{"formula": "tetragonal FeGaV", "sg": "#107", "case": "(110)-oriented surface, slab thickness = 10.0 Å", "xc": "HSE", "computed E_gap [eV]": 0.00}
{"formula": "rhombohedral BiO3Sr", "sg": "#148", "case": "(11-20)-oriented surface, slab thickness = 9.1 Å", "xc": "GGA-PBEsol", "computed E_gap [eV]": 0.86}
{"formula": "Ga4Se3S", "sg": "C2/m", "case": "sheet, 3 layers", "xc": "HISS+SOC", "computed E_gap [eV]": 2.57}
{"formula": "Cu2HgSiS3Se", "sg": "Cm", "case": "(010) surface, 15.5 Å film", "xc": "HSE", "computed E_gap [eV]": 1.81}
{"formula": "orthorhombic Cu5GePd6", "sg": "#65", "case": "(010)-oriented surface, slab thickness = 12.6 Å", "xc": "GGA-PBEsol", "computed E_gap [eV]": 0.00}
{"formula": "monoclinic Al2GaSb3", "sg": "#9", "case": "(010)-oriented surface, slab thickness = 19.5 Å", "xc": "r²SCAN", "computed E_gap [eV]": 0.88}
{"formula": "NiRh5", "case": "(110) surface slab, roughly 8 Å in thickness, a {100} face of the cubic parent, outermost nickel substituted with platinum", "xc": "HISS", "computed E_gap [eV]": 0.00}
{"formula": "Sc2RuSn", "case": "(110) film, about 9 Å thick (on the ordered crystal's own axes), with Rh for the outermost Ru", "xc": "HSE", "computed E_gap [eV]": 0.00}
{"formula": "rhombohedral Ni4Sc3Y", "sg": "#166", "case": "(10-10)-oriented surface, slab thickness = 6.4 Å", "xc": "HSE", "computed E_gap [eV]": 0.00}
{"formula": "Sr4ZnCdGe4O2S12", "sg": "P-4", "xc": "GGA-PBEsol", "computed E_gap [eV]": 2.34}
{"formula": "tetragonal CMo4P", "sg": "#97", "xc": "optB88-vdW", "computed E_gap [eV]": 0.00}
{"formula": "monoclinic Mo3S2Se3Te", "sg": "#8", "case": "two-dimensional structure, 2-layer slab", "xc": "HSE06+D3(BJ)", "computed E_gap [eV]": 1.06}
{"formula": "rhombohedral Cl2GeY2", "sg": "#166", "case": "two-dimensional structure, 1L", "xc": "HSE06+D3", "computed E_gap [eV]": 0.60}
{"formula": "orthorhombic CdPb4S5", "sg": "#71", "xc": "HSE", "computed E_gap [eV]": 1.06}
{"formula": "monoclinic Ge2Mg4N8SiSn", "sg": "#5", "xc": "SCAN", "computed E_gap [eV]": 2.84}
{"formula": "orthorhombic BrI2Li3", "sg": "#44", "xc": "optB86b-vdW", "computed E_gap [eV]": 4.20}
{"formula": "tetragonal Mo5W4Zr", "sg": "#123", "case": "(101)-oriented surface, slab thickness = 6.2 Å", "xc": "HSE", "computed E_gap [eV]": 0.00}
{"formula": "orthorhombic Br4Fr3K", "sg": "#65", "xc": "LAK", "computed E_gap [eV]": 4.09}
{"formula": "SrMgZn", "sg": "P4/nmm", "xc": "N12", "computed E_gap [eV]": 0.00}
{"formula": "monoclinic Ba4MgSi4Sr3", "sg": "#6", "xc": "revPBE0", "computed E_gap [eV]": 1.16}
{"formula": "monoclinic H2O5V2", "sg": "#12", "case": "(100)-oriented surface, slab thickness = 11.9 Å", "xc": "HSE", "remark": "doubtful: the result may owe much to the strain of another method's geometry", "computed E_gap [eV]": 0.47, "measured": "H2O5V2 (C2/m): optical gap = 1.2 eV (nanostructure, absorption onset from reflectance)"}
{"formula": "rhombohedral BeK4P2", "sg": "#166", "case": "(11-20)-oriented surface, slab thickness = 11.0 Å", "xc": "GGA-PBEsol", "computed E_gap [eV]": 0.69}
{"formula": "WInO4", "sg": "P-3m1", "xc": "GGA-PBEsol", "computed E_gap [eV]": 3.62}
{"formula": "tetragonal Nb2Si2W", "sg": "#127", "case": "(101)-oriented surface, slab thickness = 9.3 Å", "xc": "rVV10", "computed E_gap [eV]": 0.00}
{"formula": "orthorhombic PRhTa", "sg": "#62", "case": "(001)-oriented surface, slab thickness = 7.1 Å", "xc": "HISS", "computed E_gap [eV]": 0.00, "measured": "bulk PRhTa (C37 (Co2Si type), Pnma): band gap = 0 eV (a metal, no gap)"}
{"formula": "Ca2Pd3Sb", "sg": "P63/mmc", "xc": "TASK", "computed E_gap [eV]": 0.00}
{"formula": "Ba2HfNbO6", "sg": "Fm-3m", "xc": "HSE03", "computed E_gap [eV]": 0.00}
{"formula": "tetragonal calcium squarate (CaC4O4)", "sg": "#141", "case": "(110)-oriented surface, slab thickness = 7.3 Å", "xc": "HISS", "computed E_gap [eV]": 5.83}
{"formula": "monoclinic HgP2", "sg": "#8", "case": "(11-20)-oriented surface, slab thickness = 10.0 Å", "xc": "HSE", "computed E_gap [eV]": 0.00}
{"formula": "tetragonal MgSbZr", "sg": "#139", "xc": "HSE", "computed E_gap [eV]": 0.00}
{"formula": "tetragonal FMnRaSb", "sg": "#129", "case": "(100)-oriented surface, slab thickness = 6.7 Å", "xc": "HSE03", "remark": "not the ground state", "computed E_gap [eV]": 0.00}
{"formula": "trigonal strontium disilicide (SrSi2)", "sg": "#164", "xc": "LDA", "computed E_gap [eV]": 0.00, "measured": "SrSi2 (P4132): band gap = 0.04 eV (infrared optical conductivity)"}